ordered Ga₀.₇₅Al₀.₂₅As [Cm], uniaxial [001] strain of +1.5% | HSE06@PBE | computed band gap 1.4 eV [experiment: Ga0.75Al0.25As (alloy, F-43m): band gap = 1.81 eV (film, 300 K, direct, reflectivity)]
GaN (gallium nitride) | PBE | volume 12 Å³ per atom [experiment: volume = 11.52 Å³/atom (diffraction)]
ordered GaP₀.₂As₀.₈ [R3m] | PBE | mean electron effective mass 0.03 electron masses
CuCd₂GaS₄ [I4̄2m] | r2SCAN | elastic constant C13 61.48 GPa | elastic constant C33 96.71 GPa | elastic constant C44 32.21 GPa | Poisson's ratio (Hill average) 0.345 | longitudinal speed of sound in a polycrystal 4.708 km/s | transverse speed of sound in a polycrystal 2.290 km/s
InAlPAs [Pmm2] | LDA | computed smallest direct gap 0.805 eV
Sn2GeSiO8 [Cmmm] | PBE | hole mass (harmonic mean over directions) 1.457 m_e | shear modulus (Hill average) 110.1 GPa | Young's modulus (Hill average) 279.9 GPa | Poisson's ratio (Hill average) 0.272 | longitudinal speed of sound in a polycrystal 7.622 km/s
fcc lanthanum | WC | bulk modulus 27 GPa [experiment: bulk modulus = 24.8 GPa (fcc)]
HfNiSi [F-43m], +2.25% uniaxial strain along [001] | optB86b-vdW | lowest optical phonon at the zone centre (negative if imaginary) 232.2 cm⁻¹